DFT results

orthorhombic CsSmZnTe₃ (space group #63) by PBE -> volume 39 Å³/atom [measured: volume 36.31 Å³/atom (153 K, diffraction)]
rhombohedral MnPdF₆ (space group #148) by r2SCAN+U -> volume 13 Å³/atom
pyrite-type osmium ditelluride by r2SCAN -> volume 22 Å³/atom [measured: volume 21.81 Å³/atom (diffraction)]
tetragonal Ba₂CoFeO₆ (space group #139) by r2SCAN+U -> volume 13 Å³/atom
tetragonal Cs₂Cu₃CdSe₄ (space group #132) by r2SCAN -> volume 26 Å³/atom
triclinic NaAl₃Te₅ (space group #1) by HSEsol -> volume 32 Å³/atom
tetragonal ordered Zr₀.₅Ti₀.₅O₂ (space group #88) by r2SCAN -> volume 11 Å³/atom
monoclinic N₃S₄Cl (space group #11) by r2SCAN+D4 -> volume 21 Å³/atom
orthorhombic uranous oxide (UO₂) (space group #71) by r2SCAN -> volume 14 Å³/atom [measured: UO2 (Fm-3m): volume 13.63 Å³/atom (diffraction)]
tetragonal ThFe₈Be₄ (space group #139) by r2SCAN -> volume 12 Å³/atom
tetragonal Rb₂NbCl₆ (space group #139) by r2SCAN+rVV10 -> volume 27 Å³/atom
CdI2-type iron dibromide (space group #164) by r2SCAN+rVV10 -> volume 25 Å³/atom [measured: volume 25.63 Å³/atom (293 K, diffraction)]
ThCu2Ge2 (space group I4/mmm) by r2SCAN -> volume 18 Å³/atom
tetragonal Sc₄Ru₃Cu₄Zn₇ (space group #123), NM calculation by r2SCAN -> volume 15 Å³/atom
hexagonal ZrNi₄Cd (space group #186) by r2SCAN -> volume 13 Å³/atom
orthorhombic CsCo₂F₇ (space group #51) by r2SCAN+U -> volume 15 Å³/atom
ZrNbN (space group P4/nmm) by r2SCAN -> volume 14 Å³/atom
tetragonal europous fluoride (EuF₂) (space group #129) by r2SCAN -> volume 15 Å³/atom [measured: EuF2 (Fm-3m): volume 16.23 Å³/atom (diffraction)]
tetragonal KMn₂Be₂As₃ (space group #99) by r2SCAN -> volume 20 Å³/atom
orthorhombic CaScNi₃Si₄ (space group #63) by r2SCAN -> volume 15 Å³/atom
hexagonal LiMn₃Fe₃P₄ (space group #187) by PBE -> volume 12 Å³/atom
tetragonal LaRuAsH (space group #129) by r2SCAN -> volume 17 Å³/atom
monoclinic TmAgTe₂ (space group #10) by r2SCAN+rVV10 -> volume 30 Å³/atom
trigonal Ta₃PoI₇ (space group #156) by r2SCAN+rVV10 -> volume 33 Å³/atom